DFT results

crystal & space group & system & theory & calculated band gap [eV] & experimental value \\
\hline
chromium antimonide & P6$_3$/mmc & lattice fixed to that of TiSb & DFT-PBE & 0.00 & unstrained CrSb (P63/mmc): band gap = 0 eV (a metal, no gap) \\
AlBN$_2$ & C2/m & - & DFT (LDA) & 2.85 & - \\
InBNSb & R3m & -0.75% axial strain in the [11-20] direction & PBE+D4 & 0.00 & - \\
GeSi$_4$C$_7$ & P-6 & applied [11-20]–[1-100] shear of +1.5% & PBE+D3 & 0.24 & - \\
K2O6BrCl & R3m & +3.6% uniaxial strain along [1-100], other dimensions held & HSEsol & 5.90 & - \\
Ga3AlSb4 & P3m1 & - & HSE06@PBE & 0.72 & - \\
Pd$_3$TaTi$_2$Si$_3$ & Amm2 & applied [010]–[100] shear of +4.5% & DFT-PBE & 0.00 & - \\
ReMoS$_2$Se$_2$ & P-6m2 & - & r2SCAN+D3(BJ) & 0.00 & - \\
TiZnTe4 & P2/m & - & HSE03 & 0.00 & - \\
ScInY2O6 & R3 & - & DFT-PBE & 3.95 & - \\
Tl-2201 (Tl-2201) & I4/mmm & -1.5% (100) biaxial strain & SCAN & 0.00 & - \\
Sn$_4$VS$_9$Se & P3m1 & +1.2% (0001) biaxial strain & DFT (LDA) & 0.00 & - \\